Relaxed structures from a DFT study of Zn on Zr's site in ZrO2 (P21/c)

They can include metastable forms, forms that only their symmetry keeps from distorting, and reference structures, such as a clean host or a free molecule. Many lattices were held, and may come from another functional.

A supercell with the defect (48 O, 1 Zn and 23 Zr atoms, charge -2), relaxed in HSE06:
72
Lattice="6.0068 -5.2037 -5.2576 6.0068 5.2037 -5.2576 9.4308 0 5.2269" pbc="T T T"
Zn 13.035 0.143 -8.979
O 11.291 1.343 -7.979
O 11.76 -1.407 -7.743
O 8.507 0.879 -7.083
O 13.702 0.888 -7.022
Zr 10.279 -0.209 -6.822
Zr 15.365 -0.221 -6.821
Zr 7.346 -2.854 -6.337
Zr 7.33 2.406 -6.348
O 9.055 -1.71 -6.073
O 14.201 -1.737 -6.062
O 9.07 3.47 -6.074
O 10.931 1.241 -5.38
O 16.067 1.272 -5.389
O 16.525 -1.265 -5.155
O 6.228 3.959 -5.167
O 11.386 -1.277 -5.14
O 6.241 -1.243 -5.143
O 8.068 -3.462 -4.481
O 8.096 1.717 -4.463
O 13.233 1.728 -4.448
Zr 9.754 -2.413 -4.188
Zr 14.968 -2.391 -4.178
Zr 9.82 2.834 -4.161
Zr 14.953 2.826 -4.18
Zr 6.905 0.221 -3.741
Zr 12.042 0.209 -3.749
Zr 17.192 0.227 -3.746
O 13.768 -0.89 -3.451
O 18.894 -0.886 -3.47
O 8.631 -0.869 -3.439
O 8.701 4.283 -3.417
O 10.488 -3.867 -2.767
O 5.343 1.308 -2.765
O 10.487 1.337 -2.762
O 15.615 1.344 -2.77
O 5.843 -1.348 -2.525
O 10.948 -1.335 -2.517
O 16.082 -1.344 -2.534
O 11.009 3.861 -2.517
O 12.806 -4.315 -1.853
O 12.816 0.889 -1.851
O 2.545 0.868 -1.842
O 7.67 0.888 -1.837
Zr 4.257 -0.244 -1.547
Zr 9.386 -0.219 -1.544
Zr 14.528 -0.229 -1.545
Zr 6.486 -2.871 -1.145
Zr 11.626 -2.821 -1.119
Zr 6.462 2.385 -1.112
Zr 11.642 2.392 -1.118
O 8.199 -1.711 -0.815
O 13.313 -1.687 -0.824
O 13.338 3.511 -0.823
O 15.097 -3.832 -0.279
O 10.071 1.266 -0.151
O 15.198 1.274 -0.152
O 4.911 1.254 -0.136
O 5.383 -1.265 0.102
O 10.524 -1.26 0.098
O 12.378 -3.487 0.777
O 7.243 1.708 0.796
O 12.41 1.718 0.768
Zr 14.158 -2.455 1.071
Zr 14.142 2.869 1.07
Zr 6.044 0.212 1.518
Zr 11.237 0.212 1.489
O 7.775 -0.875 1.809
O 12.936 -0.912 1.795
O 9.662 1.318 2.444
O 10.108 -1.339 2.708
Zr 8.552 -0.195 3.72
